Calculated properties

antimony(III) oxide in P21/c, #14, -3.6% equibiaxial strain in (010), other strain components zero / DD-RSH-CAM / calculated Eg^dir 3.765 eV [experiment: unstrained Sb2O3 (Pccn): band gap = 3.32 eV (powder, UV-Vis diffuse reflectance)]
CuLu2La in P4mm, #99 / AM05 / electronic density of states near the Fermi level (within about 0.2 eV) 1.441 states/eV per atom / Fermi-surface average of vF 2.390 10⁵ m/s
Ru4LaCaP4 in Cmmm, #65 / DFT (LDA) / electronic density of states near the Fermi level (within about 0.4 eV) 0.365 states/eV per atom / mixing energy relative to CaRu2P2 and LaRu2P2 in the I4/mmm structure 4.065 meV per atom
VTiI6 in P-31m, #162 / v2-sregTM (remark: not the ground state) / net magnetization 0.37 μB/atom
Al2B in P-3m1 / DFT-PBEsol / volume per atom 12.7 Å^3/atom
TiTaSi in I4/mmm, #139, same cell size and shape as ZrTiSi / HSE03 / electronic density of states near the Fermi level (within about 0.2 eV) 0.541 states/eV per atom
K6O2S in P-31m, #162, under an applied pressure of 6 GPa / DFT (LDA) (remark: without LO-TO splitting) / top zone-centre optical mode 366 cm^-1
Ta2S5 in C2/c / SevenNet-l3i5+D3(BJ) (machine-learned potential) / ΔEf -0.89 eV per atom
Sn2AlAg3Sr6 in C2, #5, ε_[001] = -1%, uniaxial / DFT-r2SCAN / electronic density of states near the Fermi level (within about 0.4 eV) 0.628 states/eV per atom / total energy per atom referenced to zero strain 0.431 meV per atom / uniaxial normal stress (compression negative) -0.484 GPa
Sc2TeS in R-3m / DFT-PBEsol (remark: without LO-TO splitting) / top zone-centre optical mode 352 cm^-1
ZnFr2F5 in P4/mmm, #123, ε_[110] = +2%, uniaxial / DFT-HSE06 / calculated energy gap 0.00 eV
Ga2PSb in R3m / PET-OMAD-S+D3(BJ) (machine-learned potential) / volume per atom 23.3 Å^3/atom
AgC2SeSO6F6 in P1, #1 / r2SCAN+D3(BJ) / volume per atom 14.1 Å^3/atom
CuAu-ordered copper aluminum diselenide / HSE06+D3(BJ) (remark: doubtful: it includes the strain energy of another functional's geometry) / ΔEf -0.64 eV per atom
LuNiSiN in P4/nmm / MS-PBEl (remark: doubtful: it includes the strain energy of another functional's geometry) / ΔEf -1.02 eV per atom
Zr3S2Se4 in P-3m1 / HSE06+D3(BJ) (remark: without LO-TO splitting) / top zone-centre optical mode 348 cm^-1
ordered CdS0.4Se0.6 in R3m, #160 / DFT (LDA) / volume per atom 26.0 Å^3/atom
Al3GaSbAs3 in P3m1, #156 / PET-OMAD-S (machine-learned potential) (remark: without LO-TO splitting) / top zone-centre optical mode 353 cm^-1
GaCsH2 in Cmcm, #63 / PET-OMAD-S (machine-learned potential) / ΔEf -0.25 eV per atom
CuRhRuNb in Pmmm, #47 / MACE-MPA-0 (machine-learned potential) / B0 257 GPa
Ra2HgSeO6 in Fm-3m / DFT-HSE06 / single-crystal elastic constant C11 84.01 GPa / single-crystal elastic constant C12 132.8 GPa / single-crystal elastic constant C44 57.37 GPa
WNbTa4 in C2/m, #12, biaxially strained by -0.8% in the (010) plane / DFT-r2SCAN / electronic density of states near the Fermi level (within about 0.2 eV) 1.093 states/eV per atom / total energy per atom referenced to zero strain 2.292 meV per atom / mean in-plane normal stress in the tension-positive convention -2.560 GPa
Cu6Si2N in Fm-3m, #225 / DFT-PBEsol (remark: without LO-TO splitting) / top zone-centre optical mode 498 cm^-1
Al2Ga2InN5 in Cm, #8 / r2SCAN0 / calculated Eg^dir 3.840 eV